Simulation summary

Within r²SCAN, rhombohedral K4NbSb3O12 (space group No. 166) is found to have a volume per atom of 14.6 A^3/atom.
K3CuF5 (space group C2/c) was studied in r²SCAN, where its volume per atom equals 16.2 A^3/atom.
AgAlSe2 (space group P3m1) was studied in HSE06, where its volume per atom equals 21.5 A^3/atom. In experiments on AgAlSe2 (I-42d), the volume is 23.83 Å³/atom (diffraction).
Within r2SCAN+rVV10, tetragonal NaMn4AsTe3 (space group No. 99) is found to have a volume per atom of 28.3 A^3/atom.
Within r²SCAN, orthorhombic Cs2ZrSb2 (space group No. 72) is found to have a volume per atom of 48.1 A^3/atom.
Rb2SiSeS2 (space group C2/m) was studied in r2SCAN+rVV10, where its volume per atom equals 30.2 A^3/atom.
orthorhombic LuBiSe3 (space group No. 36) was studied in vdW-DF3-opt2, where its volume per atom equals 27.6 A^3/atom.
Within r2SCAN+U, monoclinic SrLaCuFeO5 (space group No. 9) is found to have a volume per atom of 13.7 A^3/atom.
monoclinic K5Co2S6 (space group No. 12) was studied in r²SCAN, where its volume per atom equals 28.9 A^3/atom.
Within r²SCAN, tetragonal SrLaCd (space group No. 127) is found to have a volume per atom of 37.9 A^3/atom.
orthorhombic MgI2 (space group No. 64) was studied in r2SCAN+rVV10, where its volume per atom equals 34.9 A^3/atom. When MgI2 (P-3m1) is measured, the volume is 34.18 Å³/atom (150 K, diffraction).
Within r²SCAN, Gd3Mg4Ag8 (space group Fm-3m) is found to have a volume per atom of 20.9 A^3/atom.
Na3SeS2 (space group P-62m) was studied in HSE06, where its volume per atom equals 23.9 A^3/atom.
Within r2SCAN+U, KVF3 (space group Cmc21) is found to have a volume per atom of 14.7 A^3/atom. In the lab, KVF3 (Pm-3m) shows a volume of 14.10 Å³/atom (diffraction).
Within r²SCAN, tetragonal KPt2B (space group No. 139) is found to have a volume per atom of 22.1 A^3/atom.
Within r²SCAN, tetragonal Fe3CuBe2Si2 (space group No. 115) (no spin) is found to have a volume per atom of 9.8 A^3/atom.
Within r2SCAN+rVV10, hexagonal RbLu2ScO5 (space group No. 187) is found to have a volume per atom of 14.4 A^3/atom.
Within r²SCAN, Zr5BSb3 (space group P63/mcm) is found to have a volume per atom of 20.1 A^3/atom.
tetragonal LiErO2 (space group No. 140) was studied in r²SCAN, where its volume per atom equals 10.0 A^3/atom. In experiments on LiErO2 (I41/amd), the volume is 12.53 Å³/atom (diffraction).
Within PBE, orthorhombic IrCuB (space group No. 70) is found to have a volume per atom of 12.3 A^3/atom. As measured, IrCuB (Fdd2) has a volume of 11.74 Å³/atom (diffraction).
tetragonal La4Cu2O4Se3 (space group No. 139) was studied in r2SCAN+rVV10, where its volume per atom equals 18.8 A^3/atom.
trigonal AgMnSbBr6 (space group No. 149) was studied in r2SCAN+U+rVV10, where its volume per atom equals 28.8 A^3/atom.
Within PBE, orthorhombic NbS (space group No. 62) is found to have a volume per atom of 15.9 A^3/atom. Measurements on NbS (P-6m2) find a volume of 15.55 Å³/atom (diffraction).
Within r2SCAN+rVV10, triclinic I4O10 (space group No. 2) is found to have a volume per atom of 16.5 A^3/atom.